Within GGA-PBEsol, NiZnSn2 (space group P-3m1) is found to have a bulk modulus B of 88 GPa. Within GGA-PBE, In₂GaAs₂Sb (space group P3̄m1) ((0001) biaxial strain, ε∥ = -2.4%, ε⊥ = 0) (remark: without LO-TO splitting) is found to have an ω_max(Γ) of 141 1/cm. Within PBE+D3(BJ), SnMgO₂ (space group P4mm) (at a pressure of 4 GPa) is found to have a calculated band gap Eg of 0.90 eV. Within LDA, BeMg₃Hg₃S₇ (space group R3m) (biaxial ε∥ = +1%, (0001) plane) is found to have a CBM effective mass of 0.12 m₀. Cs₂AuBiBr₆ (space group P4/mmm) was studied in SevenNet-l3i5 (machine-learned potential), where its average volume per atom equals 38.5 Å3/atom. Within r2SCAN+SOC, Li₃Pt (space group Fm3̄m) is found to have an average volume per atom of 13.7 Å3/atom. CsRbGa₆ (space group Cm) was studied in GGA-PBEsol (remark: doubtful: the gap is so narrow that the bands may be inverted), where its CBM effective mass equals 0.46 m₀. Within MACE-MPA-0 (machine-learned potential), B2 FeRh (space group Pm3̄m) is found to have a GH of 59.65 GPa, a modulus of elasticity (Hill average) of 162.6 GPa, an elastic tensor component C11 of 229.5 GPa, an elastic tensor component C12 of 182.4 GPa, an elastic tensor component C44 of 109.1 GPa and a VRH Poisson's ratio of 0.363. Experimentally, it has a Young's modulus of 170 GPa (measured Young's modulus). CaB3C3 (space group R3m) was studied in GGA-PBEsol, where its density of states within about 0.2 eV of the Fermi energy equals 0.348 states/eV per atom, its GH equals 26.53 GPa, its modulus of elasticity (Hill average) equals 74.93 GPa, its elastic tensor component C11 equals 182.8 GPa, its elastic tensor component C12 equals 114.7 GPa and its elastic tensor component C13 equals 180.8 GPa. ZrVO₄ (space group P3̄m1) was studied in LDA (VWN), where its magnetic moment per atom equals 0.17 μ_B/atom. Mn₆InGaC₂ (space group Fm3̄m) (magnetic ordering: ferromagnetic) was studied in r²SCAN, where its density of states within about 0.2 eV of the Fermi energy equals 0.429 states/eV per atom, its spin polarisation of the electronic states near the Fermi level equals -43.09 % and its largest local spin magnetic moment μ_spin equals 3.324 μ_B. Al₂NP (space group R3m) was studied in GGA-PBEsol, where its a equals 3.447 Å, its unit cell dimension c equals 17.43 Å, its mass density equals 2.748 g/cm3 and its mean nearest-neighbor separation equals 2.027 Å. A sheet of GeSSe (+1.5% biaxial strain in its plane) was studied in revPBE, where its calculated band gap Eg equals 0.29 eV. TaWMoN₃ (space group P3m1) (biaxial ε∥ = -1%, (0001) plane) was studied in GGA-PBE, where its perpendicular strain ε⊥ along the (0001) normal equals 0.691 %. Within GGA-PBEsol, Sc₃In₂N₅ (space group I4/mmm) (biaxial ε∥ = +1%, (001) plane) is found to have an E_strained − E_unstrained of 2.509 meV atom⁻¹ and an average in-plane stress (tensile positive) of 3.565 GPa. Within PET-OMat-S+D3(BJ) (machine-learned potential), Ga₂B₃N₄P (space group Imm2) is found to have a formation energy from the elements of -0.50 eV/atom.